Crystal, Symmetry, System, Functional, Remark, Result, expt.
cubic Al4ScY, "F-43m, #216", -, SOGGA, -, bulk modulus 90 GPa, -
monoclinic V2MgSe4, "C2/m, #12", -, GGA-PBEsol, -, volume 18.5 Å³ per atom, -
orthorhombic ordered AlP0.6As0.4, "Imm2, #44", -, GFN1-xTB (tight binding), -, shear modulus (Hill average) 34.29 GPa; Young's modulus (Hill average) 88.23 GPa; Poisson's ratio (Hill average) 0.286; Vickers hardness (empirical estimate) 5.178 GPa; longitudinal speed of sound in a polycrystal 6.263 km/s; transverse speed of sound in a polycrystal 3.426 km/s, -
half-Heusler BiPtSc, -, -, LDA, -, volume 21.7 Å³ per atom, -
tetragonal FeAgS2, "I-4, #82", -, AM05, -, largest spin moment on one atom 3.139 μB, -
rhombohedral Bi2Se3, R-3m, -3% uniaxial strain along [0001], LDA, -, volume 26.9 Å³ per atom, unstrained Bi2Se3 (R-3m): volume = 28.38 Å³/atom (diffraction)
tetragonal PdPtRhTa, "I-4m2, #119", -, GGA-PBEsol, -, elastic Debye temperature 366.2 K, -
rhombohedral InHfTe2, "R-3m, #166", -, r2SCAN+SOC, doubtful: it includes the strain energy of another functional's geometry, formation energy -0.60 eV per atom, -
HfV2Rh9, P-3m1, +1.6% biaxial strain in the (0001) plane, r²SCAN, without LO-TO splitting, highest zone-center phonon 254 cm⁻¹, -
monoclinic ordered Mg0.25Cd0.25Zn0.5Te0.5S0.5, "Cm, #8", -, r²SCAN, -, density 4.655 g/cm³; mean distance to the nearest neighbour 2.462 Å; lattice constant a 13.71 Å; lattice constant b 4.204 Å; lattice constant c 7.369 Å; β of the conventional cell 99.83 °, -
orthorhombic B4PAsSb2, "Pmm2, #25", -, HSE, -, calculated smallest direct gap 0.942 eV, -
monoclinic Zn2MgCaBa2Se6, "C2/m, #12", -, GGA-PBEsol, -, static dielectric constant 13.7, -
orthorhombic Al3RhRu2, "Cmmm, #65", -, r²SCAN, -, density 8.079 g/cm³; mean distance to the nearest neighbour 2.570 Å; lattice constant a 4.214 Å; lattice constant b 12.64 Å; lattice constant c 2.978 Å; mean distance from the Rh site to its 14 nearest neighbours 2.753 Å, -
TiSi, P4/mmm, -, OFR2, -, volume 15.2 Å³ per atom, -
tetragonal CsF2, "I4/mmm, #139", -, PET-OMAD-S (machine-learned potential), -, volume 20.3 Å³ per atom, -
TiMoSi4, P4/mmm, -, r²SCAN, -, phonon-limited resistivity at 300 K 23.2 μΩ cm, -
VB, Pnma, -, HSE, -, volume 8.8 Å³ per atom, VB (Cmcm): volume = 9.43 Å³/atom (diffraction)
rhombohedral ordered Hg0.5Zn0.5Se0.75Te0.25, "R3m, #160", -, GGA-PBEsol, -, elastic constant C44 16.43 GPa; Poisson's ratio (Hill average) 0.344; longitudinal speed of sound in a polycrystal 3.362 km/s; transverse speed of sound in a polycrystal 1.639 km/s; elastic Debye temperature 182.8 K, -
InAl3N2As2, P3m1, -, HISS, -, calculated band gap 0.00 eV, -
rhombohedral RuLaSrBaO6, "R3, #146", -, PBEsol+SOC, not the ground state, "largest spin moment on one atom 1.942 μB; largest orbital moment on one atom, in size 0.030 μB", -
rhombohedral PdCo3GeSi3, "R3, #146", -, r²SCAN, without LO-TO splitting, highest zone-center phonon 396 cm⁻¹, -
rhombohedral Be3Hg2S5, "R3m, #160", -, PET-OMat-S (machine-learned potential), without LO-TO splitting, highest zone-center phonon 630 cm⁻¹, -
orthorhombic ordered Ta0.25Nb0.75VAl, "Pmm2, #25", +0.5% biaxial strain parallel to (001), HSE, -, "density of states within about 0.4 eV of the Fermi level 0.592 states/eV per atom; energy relative to the unstrained cell 0.860 meV/atom; mean in-plane stress, positive in tension 1.604 GPa", -
cubic ordered Ba0.5Sr0.5NbO3, "Fm-3m, #225", -, HSE, -, bulk modulus 193 GPa, -